formula	symmetry	system	theory	remark	result	lab value
Al3PAsSb	P3m1	neutral Sb vacancy, 24-atom cell	r2SCAN meta-GGA	doubtful	net magnetic moment of the simulation cell (spin only) 1 μ_B	-
orthorhombic ordered Zr₀.₅Ti₀.₅Ge	#38	-	DFT (PBE)	-	atomic volume 17.8 Å³/atom	-
hexagonal PbHCl	#194	neutral Cl-site vacancy, 24-atom supercell, elemental reference states	vdW-DF-C09	doubtful: it includes the strain energy of another functional's geometry	energy of formation 3.56 eV	-
CdIn2S4	Fd-3m	-	PBEsol+D3	-	theoretical band gap 1.34 eV	band gap = 2.3 eV (spinel)
(0001)-oriented trigonal Cu₂Al₃ surface	#164	15.0 Å thick film	SevenNet-l3i5 (machine-learned potential)	-	surface energy 1.24 J/m²	-
(0 0 1)-oriented beta-GaAlO₃ surface	-	11.2 Å thick film	HSE06@PBE	-	theoretical E_g^dir 3.200 eV	GaAlO3 (alloy, R-3c): band gap = 6.45 eV (film, XPS energy-loss onset)
trigonal HgZn₂Te₃	#156	-	Stillinger-Weber (force field)	-	lowest zone-center optical phonon frequency (negative if imaginary) 37.43 1/cm	-
(11-20)-oriented hexagonal ordered Sn₀.₅Ge₀.₅ surface	#194	6.2 Å thick film	DFT-LDA	-	work function φ 4.53 eV	-